DFT results

HSE06 gives C$_{10}$H$_{14}$B$_2$Cl$_4$MnN$_2$O$_4$ [P-1] a computed energy gap of 2.6 eV.
r2SCAN+U predicts that CaMoO$_3$ [P-1] has a computed energy gap of 1.1 eV.
HSE06 gives NaErW2O8 [I-4] (remark: 4f levels left out) a computed energy gap of 5.3 eV.
HSE06 gives CaNb$_3$O$_6$ [Immm] a computed energy gap of 0.5 eV.
r2SCAN+rVV10 gives C18H15NO4 [P-1] a computed energy gap of 2.0 eV.
HSE06 predicts that MnS$_2$O$_6$F$_2$ [P-3] has a computed energy gap of 6.4 eV.
HSE06 gives Ba$_4$SnTe$_5$ [I4/mmm] a computed energy gap of 1.4 eV.
HSE06 gives C$_6$H$_6$Br$_2$Cl$_2$CuN$_4$ [P2$_1$/c] a computed energy gap of 3.0 eV.
HSE06 gives NH$_4$CH$_2$NS$_2$ [Cc] a computed energy gap of 3.7 eV.
HSE06 predicts that C$_{10}$H$_{10}$Br$_2$Cl$_6$N$_2$Sn [P2$_1$/c] has a computed energy gap of 4.2 eV.
Measurements on MoSeS (P3m1) find a band gap of 1.96 eV (film, 1 layer, 13 K, scanning tunnelling spectroscopy). GW (G0W0 from r2SCAN) gives MoSeS [P-3m1] a computed energy gap of 1.2 eV.
HSE06 gives Mg$_2$BiH [Pnma] a computed energy gap of 1.0 eV.
HSE06 predicts that Ba$_2$Ca$_2$Bi$_2$O [I4/mmm] has a computed energy gap of 0.9 eV.
HSE06 predicts that AgCrZrS$_4$ [P2$_1$/m] has a computed energy gap of 0.0 eV.
HSE06 predicts that Sr2FeSbO6 [Fm-3m] has a computed energy gap of 3.5 eV.
HSE06 gives Ba2Ca2As2O [I4/mmm] a computed energy gap of 1.1 eV.